r²SCAN+D3(BJ) predicts that VZrPtS6 in P3m1 has a volume per atom of 19.6 Å³/atom. SCAN0 gives RbLiMgSe2 in I-4m2 a volume per atom of 25.8 Å³/atom. PBEsol gives dithallium triselenide in C2/c a volume per atom of 26.9 Å³/atom. MACE-MPA-0 (machine-learned potential) gives Cd4Bi2O in I4/mmm a volume per atom of 24.1 Å³/atom. r2SCAN gives PtCu5 in P2/m a volume per atom of 12.2 Å³/atom. HSE06 gives InGa4P2As3 in R3m a volume per atom of 23.0 Å³/atom. PBEsol gives PbZnSnS3 in P3m1 a volume per atom of 21.8 Å³/atom. PET-OMAD-S (machine-learned potential) predicts that BaSrMg4As4 in C2/m has a volume per atom of 25.6 Å³/atom. SCAN+rVV10 gives SnB2O3Br2 in P31m a volume per atom of 16.3 Å³/atom. r²SCAN+D4 predicts that BiAlO3 in Cm has a volume per atom of 11.7 Å³/atom. PET-OMat-S (machine-learned potential) gives TaFeAuAl in F-43m (remark: not the ground state) a volume per atom of 15.6 Å³/atom. MACE-MPA-0+D3(BJ) (machine-learned potential) predicts that KNa4CuO2Se in P4/mmm (+1.5% uniaxial strain along [001]) has a volume per atom of 21.0 Å³/atom. LDA gives Tl3TeI in C2/m a volume per atom of 35.0 Å³/atom. SevenNet-l3i5 (machine-learned potential) predicts that AlPdNiIn in F-43m has a volume per atom of 15.2 Å³/atom. HISS predicts that NbIrTiAl in F-43m (remark: not the ground state) has a volume per atom of 15.5 Å³/atom. HSE06+D3(BJ) gives V2Sn3S7Se3 in P3m1 a volume per atom of 20.7 Å³/atom. r2SCAN predicts that ordered Hf0.25Zr0.75Pb2 in Cm has a volume per atom of 25.3 Å³/atom. r2SCAN predicts that V6WSi in Pm-3 has a volume per atom of 13.5 Å³/atom. r2SCAN predicts that CaLaZnCu in P3m1 has a volume per atom of 26.2 Å³/atom. PBEsol predicts that spinel magnesium orthogermanate (+3.6% uniaxial strain along [001]) has a volume per atom of 10.2 Å³/atom. In experiments on unstrained Mg2GeO4 (Fd-3m), the volume is 10.01 Å³/atom (diffraction). r2SCAN predicts that LaAg2InO4 in P-3m1 has a volume per atom of 17.2 Å³/atom. LDA predicts that GaBP2 in P-4m2 has a volume per atom of 15.2 Å³/atom. r²SCAN+D3(BJ) predicts that Li6InSn in P-6m2 has a volume per atom of 17.8 Å³/atom. PBEsol gives MnAu2Ga in Fm-3m a volume per atom of 15.8 Å³/atom. MACE-MPA-0 (machine-learned potential) predicts that ordered Zr0.25Ti0.75C in Cmmm has a volume per atom of 11.0 Å³/atom. r2SCAN predicts that half-Heusler ZrPtSn has a volume per atom of 21.6 Å³/atom. LDA gives CrB-type yttrium monosilicide in Cmcm (-0.8% uniaxial strain along [100]) a volume per atom of 20.6 Å³/atom. PBEsol gives ordered InSb0.25As0.75 in Pm-3m a volume per atom of 23.9 Å³/atom. r2SCAN gives Zn2Si2PAs3 in C2 a volume per atom of 20.8 Å³/atom. HSE06 gives KBrCl2 in R-3m a volume per atom of 30.2 Å³/atom. LDA predicts that MgZnSeS in Pna21 has a volume per atom of 21.9 Å³/atom. r2SCAN predicts that Al3GaC2O2 in Fmm2 (-1.6% uniaxial strain along [010]) has a volume per atom of 11.3 Å³/atom.